Simulation summary

trigonal HgAlSF (P3m1) by r2SCAN+D3(BJ) → volume 23.2 Å³ per atom
tetragonal intermetallic MgNi₂Al (P4/mmm), uniaxial strain ∥ [110]: +2.25%, transverse dimensions constant by r2SCAN → mean distance to the nearest neighbour 2.502 Å, shortest distance from Mg to its first shell of neighbours 2.657 Å, longest distance from Mg to its first shell of neighbours 3.064 Å
orthorhombic potassium copper selenide (KCuSe) (Cmcm) by PET-OMat-S (machine-learned potential) → volume 28.9 Å³ per atom; vs observed: KCuSe (P63/mmc): volume 24.06 Å³/atom (diffraction)
rhombohedral Li₂TlAsI₆ (R3̄), -1% uniaxial deformation along [0001] by PBEsol → lowest optical phonon at the zone centre (negative if imaginary) 34.11 cm⁻¹, mean electronic relative permittivity 6.222, long-wavelength refractive index (mean over directions) 2.494
SrNbNO2 (Ima2) by mTASK → calculated band gap 1.15 eV; vs observed: SrNbNO2 (perovskite, I4/mcm): band gap 1.8 eV (powder, UV-vis diffuse reflectance spectroscopy)
monoclinic AgZn₂AlSe₃S (Cm) by PBEsol → hole mass (harmonic mean over directions) 0.325 m_e, shear modulus (Hill average) 24.57 GPa, Young's modulus (Hill average) 65.63 GPa, highest zone-centre vibration of the computed cell 408.8 cm⁻¹, energy of mixing from AgZn2AlSe4 and AgZn2AlS4 in the I-42m structure 3.672 meV/atom, Poisson's ratio (Hill average) 0.336
tetragonal indium gallium aluminum arsenide (In₄GaAl₃As₈) (P4̄m2) by r2SCAN → lowest optical phonon at the zone centre (negative if imaginary) 37.78 cm⁻¹, mean lattice thermal conductivity at 300 K 19.24 W/(m K), lattice thermal conductivity across the c axis at 300 K 22.23 W/(m K), lattice thermal conductivity along the c axis at 300 K 13.26 W/(m K), mean lattice thermal conductivity at 300 K with a single isotope of each element 19.30 W/(m K)
cubic intermetallic MgYPdCu (F4̄3m) by r2SCAN (remark: without LO-TO splitting) → highest zone-center phonon 234 cm⁻¹
tetragonal Al₄AsS₃ (I4/mmm) by PET-OMAD-S (machine-learned potential) → volume 16.9 Å³ per atom
tetragonal copper zinc lead selenide (Cu₂ZnPbSe₄) (I4̄), at 6 GPa by HSE06 (remark: doubtful) → calculated band gap 0.20 eV
orthorhombic ordered Mg₀.₂₅Cd₀.₇₅Te (Pmm2) by HISS → calculated smallest direct gap 2.284 eV
LuIrCoIn (F-43m) by r2SCAN → volume 16.7 Å³ per atom
tetragonal intermetallic Ti₃Mo₂Cu (P4/mmm) by EAM (force field) (remark: without LO-TO splitting) → highest zone-center phonon 251 cm⁻¹
monoclinic indium zinc hafnium nitride (In₂ZnHfN₄) (Pm) by HISS → electron effective mass 0.25 electron masses
rhombohedral barium gold silicide (Ba₂AuSi) (R3m) by PBEsol → resistivity times mean free path, ρλ (mean over directions) 25.89 10⁻¹⁶ Ω m², resistivity times mean free path, ρλ (in the basal plane) 21.86 10⁻¹⁶ Ω m², resistivity times mean free path, ρλ (along c) 41.03 10⁻¹⁶ Ω m², Poisson's ratio (Hill average) 0.300
bct Si (I4/mmm), at 6 GPa by r2SCAN (remark: without LO-TO splitting) → highest zone-center phonon 582 cm⁻¹; vs observed: Si (Fd-3m) at ambient pressure: highest zone-centre phonon 520 cm⁻¹ (Raman scattering)
tetragonal intermetallic Pt₃Pd (I4/mmm), +1.5% equibiaxial strain in (001) by HSE06 → calculated band gap 0.00 eV
monoclinic CH₂ClF (P2₁) by HSE06+D3 → calculated smallest direct gap 8.008 eV
orthorhombic intermetallic HfGaAl (Imma) by PET-OMat-S (machine-learned potential) → bulk modulus 118 GPa
tetragonal CsK₄CuO₂S (P4/mmm), keeping the RbK₄CuO₂S lattice by GW (G₀W₀@PBEsol) → calculated band gap 2.65 eV
cubic rubidium palladium hydride (Rb₂PdH₆) (Fm3̄m) by PBEsol → elastic constant C44 7.38 GPa, Poisson's ratio (Hill average) 0.290, longitudinal speed of sound in a polycrystal 2.819 km/s, transverse speed of sound in a polycrystal 1.532 km/s, elastic Debye temperature 198.8 K
hexagonal SnBeSeTe (P6₃mc) by BEEF-vdW → bulk modulus 17 GPa
monoclinic GaAl₂B₂N₅ (Cm) by MACE-MPA-0 (machine-learned potential) → volume 8.7 Å³ per atom
Na2AgAuTe2 (P-6m2) by HSE06 → formation energy -0.62 eV per atom